First-principles data

According to WC, In$_3$Ru$_2$Ti$_3$ [No. 189] has a density of states within about 0.2 eV of the Fermi level of 0.785 states/eV per atom.
According to HSE06, Na$_2$Nb$_2$OSe$_3$ [No. 156] has an electron effective mass of 0.60 m_e.
According to TASK, BiSc3O6 [R-3] (remark: doubtful) has a hole mass (harmonic mean over directions) of 1.887 m_e.
At the PBEsol level, PtLi8 [I4/mmm] shows a volume of 17 Å³/atom.
At the HSE06 level, HfPPd [No. 189] (on the lattice of HfPdAs) shows a density of states within about 0.2 eV of the Fermi level of 0.422 states/eV per atom.
According to PBEsol, La$_3$N$_6$Ni$_2$ [No. 139] (remark: not the ground state; doubtful) has a density of states within about 0.4 eV of the Fermi level of 0.904 states/eV per atom.
At the rMS-RPBEl level, H$_3$Ru [No. 221] (on the lattice of FeH3) shows a density of states within about 0.2 eV of the Fermi level of 0.240 states/eV per atom and a mean Fermi velocity of 7.780 10⁵ m/s.
At the PBEsol level, FeIrTa$_2$V$_4$ [No. 6] shows a density of states within about 0.2 eV of the Fermi level of 0.705 states/eV per atom.
At the PET-OMAD-S (machine-learned potential) level, PtCuAsO [P4/nmm] shows a bulk modulus of 88 GPa.
At the PBEsol level, PS$_4$Sr [No. 2] shows a lattice constant a of 6.118 Å, a lattice constant b of 6.990 Å, a lattice constant c of 7.544 Å, a density of 2.805 g/cm³ and a mean distance to the nearest neighbour of 2.199 Å.
At the GFN1-xTB (tight binding) level, bcc copper shows a volume of 14 Å³/atom. In experiments on Cu (Fm-3m), the volume is 11.58 Å³/atom (diffraction).
At the HSE06 level, AuInNi$_2$Sn$_4$ [No. 164] (+1% biaxial strain in the (11-20) plane) shows a density of states within about 0.2 eV of the Fermi level of 0.364 states/eV per atom, an energy relative to the unstrained cell of 2.197 meV/atom and a mean in-plane stress, positive in tension of 1.551 GPa.
According to HSE06, Al$_5$B$_2$P$_7$ [No. 160] has a theoretical smallest direct gap of 1.981 eV.
At the TPSS level, NbO$_4$Ti [No. 119] (remark: doubtful: it includes the strain energy of another functional's geometry) shows a formation energy of -2.8 eV/atom.
According to HSE06, BaMgZn$_2$ [No. 160] (+1% uniaxial strain along [0001]) has a volume of 29 Å³/atom.
At the PET-OMat-S+D3(BJ) (machine-learned potential) level, C8H12N4 [P-1] shows a volume of 9 Å³/atom. As measured, it has a volume of 9.86 Å³/atom (183 K, diffraction).
At the PBEsol level, Al$_2$Ga$_2$S$_5$Se [No. 5] (-0.75% biaxial strain in the (001) plane) shows an electron effective mass of 0.43 m_e.
At the WC level, HfMo$_2$N$_2$Ti [No. 6] shows a density of states within about 0.2 eV of the Fermi level of 0.453 states/eV per atom.
According to PBEsol, orthorhombic-I hafnium oxide has a theoretical smallest direct gap of 4.388 eV. In experiments on HfO2 (phase not stated), the smallest direct gap is 5.9 eV.
According to PBEsol, CuNi$_2$Sn$_3$ [No. 167] has a volume of 17 Å³/atom.
At the r2SCAN level, tantalum disulfide (TaS$_2$) [No. 136] shows a volume of 20 Å³/atom. When TaS2 (Fmm2) is measured, the volume is 35.06 Å³/atom (diffraction).
At the mBEEF level, bismuth telluride (Bi$_2$Te$_3$) [No. 164] (+2% biaxial strain in the (0001) plane) shows a hole mass (harmonic mean over directions) of 0.395 m_e. Measurements on unstrained Bi2Te3 (R-3m) find a hole mass of 0.21 m_e (300 K).
According to LDA, WReTe4 [Cmm2] (remark: doubtful: it includes the strain energy of another functional's geometry) has a formation energy of 0.0 eV/atom.
According to r2SCAN, SnGeSe4 [P-42c] has a shear modulus (Hill average) of 10.70 GPa, a Young's modulus (Hill average) of 27.89 GPa, an elastic constant C11 of 38.36 GPa, an elastic constant C12 of 7.12 GPa and an elastic constant C13 of 24.01 GPa.